GGA-PBEsol run on ordered Hf0.5Ti0.5C (P4/mmm) finished: bulk elastic modulus = 256 GPa
GGA-PBEsol run on CrMnO4 (Cmmm), N substituting for O (next to 1 Cr and 2 Mn), 1 in 16 finished: lattice constant a = 6.207 angstrom, b lattice parameter = 6.227 angstrom, c = 2.840 angstrom, avg. dopant–NN distance (3 neighbors) = 1.847 angstrom, relative change in volume per atom = 0.097 %
SevenNet-0 (machine-learned potential) run on Sc5In2N7 (C2/m), neutral V_N defect (next to 1 In and 5 Sc), 42-atom supercell, referenced to the pure elements finished: defect formation energy = 3.4 eV
GGA-PBEsol run on antifluorite Li2Te (Fm-3m), (110) surface plane, slab thickness = 11.5 Å finished: ionization potential = 5.1 eV
GGA-PBE run on Pt3PdSi2 (C222), neutral V_Pt defect (site 2 of 3), 24 atoms per supercell finished: average outward movement of the atoms coordinating the defect site = -0.077 angstrom, maximum change in position of a host atom = 0.085 angstrom
GGA-PBEsol run on SrAl2Si2 (P-3m1), Ga_Al defect, 1 of 12 replaced finished: lattice constant a = 4.177 angstrom, c = 7.325 angstrom, avg. dopant–NN distance (4 neighbors) = 2.530 angstrom, relative change in volume per atom = -0.107 %
GGA-PBE run on ordered In4Se1.25S1.75 (Pm) (remark: doubtful: it includes the strain energy of another functional's geometry) finished: alloy formation enthalpy from the Pnnm parent compounds In4Se3 and In4S3 = 3.425 meV per atom
SCAN run on 4H-SnS2 (P63mc), sheet, 1 layer (remark: doubtful: it includes the strain energy of another functional's geometry) finished: ΔEf = -0.5 eV atom⁻¹
optB88-vdW run on TiSSe (P3m1), ultrathin sheet, 3 monolayers finished: density of states within about 0.2 eV of the Fermi energy = 0.232 states/eV per atom
GGA-PBEsol run on In3PAsSb (P3m1), (11-20) surface, 8.7 Å film finished: γ_surf = 0.5 J/m^2
rev-vdW-DF2 run on 2H-WS2, ultrathin sheet, 3 monolayers finished: electron affinity (EA) = 4.2 eV [measured: WS2 (R3m): electron affinity 3.62 eV (film, 1 layer, inverse photoemission with UPS)]
revPBE run on KLiNb2O6 (R3) (remark: doubtful: it includes the strain energy of another functional's geometry) finished: ΔEf = -2.4 eV atom⁻¹